Calculated properties

GGA-PBE gives Al6Ni4Fe2Ho (space group Immm) a formation energy of -0.48 eV per atom.
PET-MAD-S 1.6 (machine-learned potential) predicts that GaZn2K (space group F-43m) has a lowest optical phonon at the zone centre (negative if imaginary) of 54.90 cm⁻¹.
GGA-PBE predicts that Ge3SiO8 (space group Immm) (-3.6% uniaxial strain along [100], other dimensions held) has a mean electron effective mass of 0.31 electron masses.
GGA-PBEsol predicts that HfWN2 (space group P4/mmm) has a density of states within about 0.2 eV of the Fermi level of 0.501 states/eV per atom and a mean Fermi velocity of 6.199 10⁵ m/s.
r2SCAN+rVV10 gives VMoP2I2 (space group P-6m2) a density of states within about 0.2 eV of the Fermi level of 0.389 states/eV per atom, a spin polarisation near the Fermi level of 97.89 % and a largest spin moment on one atom of 1.640 μB.
LDA (VWN) predicts that Hg2PCl (space group P3m1) (remark: doubtful) has a mean Fermi velocity of 3.815 10⁵ m/s.
SevenNet-l3i5 (machine-learned potential) predicts that PtSnS4 (space group P2/m) (remark: doubtful: it includes the strain energy of another functional's geometry) has a formation energy of -0.33 eV per atom.
MACE-MPA-0 (machine-learned potential) gives BiSbO4 (space group Cmmm) (-0.8% biaxial strain in the (001) plane) a volume of 14.6 Å³ per atom. In the lab, unstrained BiSbO4 (C2/c) shows a volume of 12.86 Å³/atom (293 K, diffraction).
PET-MAD-S 1.6 (machine-learned potential) gives wurtzite ZnO (space group P6_3mc) (+1% uniaxial strain along [11-20]) (remark: without LO-TO splitting) a highest zone-center phonon frequency of 542 cm⁻¹. Experiment gives unstrained ZnO (P63mc) a highest zone-centre phonon of 551.7 cm⁻¹ (single crystal, 10 K, inelastic neutron scattering).
MACE-MPA-0 (machine-learned potential) predicts that V2Ta2CN3 (space group C2/m) has a volume of 9.9 Å³ per atom.
HSE06@PBE predicts that CaSrSTe (space group R3m) has a calculated band gap of 2.43 eV.
SCAN gives GaAl2As3 (space group I-4m2) (+3% biaxial strain in the (110) plane, other dimensions held) a mean electron effective mass of 0.08 electron masses.